compound & space group & case & lab value & method & remark & result \\
\hline
GaSb-I & - & - & shear modulus = 34.2 GPa (isotropic average of measured elastic constants), Young's modulus = 88 GPa (zincblende, isotropic polycrystal average), C11 = 90.89 GPa (zinc blende), C12 = 40.23 GPa (single crystal, 300 K), C44 = 43.3 GPa (single crystal, 298 K, adiabatic), Poisson's ratio = 0.31 (zincblende) & DFT (r2SCAN) & - & polycrystalline shear modulus in the Voigt-Reuss-Hill approximation 34.80 GPa; isotropic Young's modulus in the Voigt–Reuss–Hill (VRH) scheme 85.82 GPa; second-order elastic constant C11 86.68 GPa; second-order elastic constant C12 37.02 GPa; second-order elastic constant C44 43.64 GPa; Poisson's ratio (Voigt–Reuss–Hill average) 0.233 \\
SnS2 & - & sheet & - & DFT (LDA) & - & electron affinity χ 5.51 eV \\
PdNiGe2 & Pmc21 & - & - & WC & - & calculated band-gap energy 0.00 eV \\
WSe2 & - & atomically thin sheet & - & hybrid DFT (HSE06) & doubtful: the step to a band edge, which was taken from another method's bands, may not hold here & calculated minimum direct band gap 2.233 eV \\
HfSeTe & - & atomically thin sheet, two layers, parallel, Te over Se & - & optB88-vdW & - & work function φ 5.06 eV \\
NbSSe & - & atomically thin sheet, two layers, parallel, Se over a hollow & - & PBE+D3(BJ) & doubtful & work function φ 5.85 eV \\
FeCoPdPtB4 & P1, No. 1 & 2 + 2 superlattice & - & DFT (LDA) & - & average nearest-neighbor distance around Pd (CN = 4) 2.221 angstrom \\
BN & - & atomically thin sheet, two layers, turned 180°, N over B & - & PBE+D2 & - & bilayer E_bind per unit area 0.416 J/m² \\
ordered HfSTe0.5Se0.5 & Cm, No. 8 & 1 + 1 superlattice & - & WC & - & density of states within about 0.4 eV of the Fermi energy 0.138 states/eV per atom \\
ordered GaP0.75As0.25 & Amm2, No. 38 & - & - & GFN1-xTB (tight binding) & - & cell volume per atom 22.8 Å^3/atom \\
Na2Zn3Te4 & P-43m, No. 215 & - & - & DFT (LDA) & - & E_f -0.40 eV/atom \\
TiSeTe & P3m1, No. 156 & - & - & DFT (PBE) & - & density of states within about 0.4 eV of the Fermi energy 0.430 states/eV per atom \\